{"formula": "NbTa2Si3C6", "sg": "P3m1, trigonal", "case": "neutral silicon on the carbon site (SiC) (site 1 of 6), 36-atom supercell, elemental reference states", "xc": "PBEsol", "E_f [eV]": 2.23}
{"formula": "Co3Cu intermetallic", "case": "thin (11-20)-oriented layer, around 7 Å thick, {110} surface in the parent cubic setting, substitutional Ag on the outermost Cu sites", "xc": "r2SCAN", "magnetic moment per atom [μ_B/atom]": 1.39}
{"formula": "BaTiNiAs2", "sg": "I-4m2", "case": "neutral As vacancy, 25-atom cell, from the pure elements", "xc": "r2SCAN+rVV10", "E_f [eV]": 3.82}
{"formula": "yuanjiangite (SnAu)", "case": "chromium dopant on a gold site (CrAu), substitution level 1/16", "xc": "HSE06", "substitutional energy [eV]": 0.41}
{"formula": "lanthanum platinum palladium boride (La2Pt2Pd4B)", "sg": "I4/mmm, tetragonal", "xc": "r2SCAN", "atomic volume [A^3/atom]": 17.6}
{"formula": "MgZn5S5Se", "sg": "Pm", "case": "Au substituting for Zn (site 3 of 5), 1 in 20", "xc": "r2SCAN", "total spin magnetic moment of the cell [μB]": 1, "largest local magnetic moment (spin contribution) [μB]": 0.252}
{"formula": "AuSbS2", "sg": "P-1", "case": "neutral S vacancy (2-fold site), 32-atom cell, from the pure elements", "xc": "PBEsol", "E_f [eV]": 1.07}
{"formula": "ordered Sr0.5Ca0.5F", "sg": "R-3m, rhombohedral", "case": "(10-10)-oriented surface, film 11.8 angstroms in thickness", "xc": "HSE06", "electronic DOS in a window of about ±0.2 eV centered on the Fermi energy [states/eV per atom]": 0.234}
{"formula": "CaPdBN", "sg": "P4/nmm", "case": "(100) surface, 13.1 Å film", "xc": "r2SCAN+SOC", "remark": "doubtful: it includes the strain energy of another functional's geometry", "γ_surf [J/m²]": 1.35}
{"formula": "CrMn2Ni intermetallic", "sg": "P4/mmm, tetragonal", "case": "tungsten dopant on a chromium site (WCr), substitution level 1/8", "xc": "optB88-vdW", "remark": "doubtful: the average over energy may be far from the value at the Fermi level itself, and can even change the other way", "spin polarisation of the electronic states near the Fermi level [%]": -30.60}
{"formula": "hafnium zirconium tin sulfide (HfZrSn2S8)", "sg": "I-4m2, tetragonal", "case": "neutral hafnium on the tin site (HfSn) (site 1 of 2), 24-atom supercell, elemental reference states", "xc": "PBEsol", "E_f [eV]": -2.32}
{"formula": "lanthanum copper gallium germanide (LaCu2GaGe)", "sg": "P4/nmm, tetragonal", "case": "aluminum dopant on a gallium site (AlGa), 12.5% Al substitution", "xc": "HSE06", "electronic DOS in a window of about ±0.4 eV centered on the Fermi energy [states/eV per atom]": 0.332}
{"formula": "Be6NiZn intermetallic", "sg": "R-3m, rhombohedral", "case": "(11-20)-oriented surface, film 3.7 angstroms in thickness", "xc": "r2SCAN", "vacuum work function [eV]": 4.96}
{"formula": "cesium arsenide (Cs2As3)", "sg": "Fmmm, orthorhombic", "case": "silicon dopant on an arsenic site (SiAs) (site 2 of 2), substitution level 1/18", "xc": "r2SCAN+rVV10", "total spin magnetic moment of the cell [μB]": 1, "largest local magnetic moment (spin contribution) [μB]": 0.172}
{"formula": "Au4Ag3In2 intermetallic", "sg": "C2/m, monoclinic", "case": "(001)-oriented surface, film 8.4 angstroms in thickness", "xc": "HSEsol", "calculated band gap [eV]": 0.00}
{"formula": "Pd3Al", "sg": "I4/mcm", "case": "Pb substituting for Al, 1 in 8", "xc": "HSE06", "substitutional energy [eV]": 1.70}
{"formula": "NbIr intermetallic", "sg": "Pmma, orthorhombic", "case": "(100)-oriented surface, film 13.7 angstroms in thickness", "xc": "r2SCAN", "mean nearest-neighbour (NN) spacing [Å]": 2.680, "slab thickness d between the centres of the outermost atoms [Å]": 11.66, "minimum atomic pair distance r_min [Å]": 2.649}
{"formula": "MgZr3 intermetallic", "sg": "R-3m, rhombohedral", "xc": "optPBE-vdW", "remark": "doubtful: it includes the strain energy of another functional's geometry", "ΔH_f [eV per atom]": 0.05}
{"formula": "TiBrCl", "sg": "Cm, monoclinic", "xc": "LDA", "remark": "doubtful: it includes the strain energy of another functional's geometry", "ΔH_f [eV per atom]": -1.76}
{"formula": "SrSbO2Cl", "sg": "Cmcm, orthorhombic", "case": "neutral antimony on the strontium site (SbSr), 30-atom host supercell", "xc": "LDA", "calculated largest spacing between adjacent energy levels near the Fermi level [eV]": 2.201, "calculated energy separation between the highest filled and lowest empty states [eV]": 0.117}
{"formula": "ordered PtGe0.5Sn0.5", "sg": "Pmmn, orthorhombic", "case": "(100)-oriented surface, film 7.9 angstroms in thickness", "xc": "MS-B86bl", "remark": "doubtful", "electronic DOS in a window of about ±0.2 eV centered on the Fermi energy [states/eV per atom]": 0.473}
{"formula": "Au8AgIn2", "sg": "Immm", "xc": "optPBE-vdW", "remark": "doubtful: it includes the strain energy of another functional's geometry", "ΔH_f [eV per atom]": -0.07}
{"formula": "SrAu2Cu intermetallic", "sg": "R-3m, rhombohedral", "case": "(10-10)-oriented surface, film 5.1 angstroms in thickness", "xc": "HSE06", "calculated band gap [eV]": 0.00}
{"formula": "barium strontium tantalum oxide (Ba3SrTa2O9)", "sg": "P-3m1, trigonal", "xc": "PBEsol", "atomic volume [A^3/atom]": 15.4, "observed": "Ba3SrTa2O9 (P63/mmc): volume 16.34 Å³/atom (diffraction)"}
{"formula": "Fe3PtNi2", "sg": "P4/mmm", "case": "(110) surface, 5.5 Å film", "xc": "PBEsol", "magnetic moment per atom [μ_B/atom]": 1.77}
{"formula": "In3Ga2AlN3As3", "sg": "Cm", "xc": "HSE06", "calculated band gap [eV]": 0.00}
{"formula": "strontium copper fluoride (SrCuF4)", "sg": "I4/mcm, tetragonal", "case": "neutral vacancy on the strontium sublattice (VSr), 24-atom host supercell", "xc": "HSE06", "remark": "doubtful", "calculated largest spacing between adjacent energy levels near the Fermi level [eV]": 4.340}
{"formula": "Zn2GeSiN4", "sg": "Pm, monoclinic", "case": "neutral silicon on the germanium site (SiGe), 32-atom supercell, elemental reference states", "xc": "r2SCAN+D3(BJ)", "E_f [eV]": -2.34}
{"formula": "V2CuGa intermetallic", "sg": "P2_1/m, monoclinic", "case": "(010)-oriented surface, film 9.4 angstroms in thickness", "xc": "HSE06", "electronic DOS in a window of about ±0.2 eV centered on the Fermi energy [states/eV per atom]": 0.416}
{"formula": "Sn3O4 (tritin tetroxide)", "sg": "P2_1/c, monoclinic", "case": "cadmium dopant on a tin site (CdSn) (6-fold site), substitution level 1/12", "xc": "rVV10", "substitutional energy [eV]": 3.55}
{"formula": "inverse spinel Mg2TiO4", "sg": "Imma", "xc": "PBEsol", "cell length a [Å]": 5.929, "unit-cell edge length b [Å]": 5.960, "unit-cell edge length c [Å]": 8.472}
{"formula": "Ta4Nb5W intermetallic", "sg": "Amm2, orthorhombic", "xc": "r2SCAN", "D_calc [g/cc]": 12.82, "mean nearest-neighbour (NN) spacing [Å]": 2.830, "cell length a [Å]": 4.650, "unit-cell edge length b [Å]": 4.650, "unit-cell edge length c [Å]": 16.45, "average distance from W to its 8 nearest neighbors [Å]": 2.824}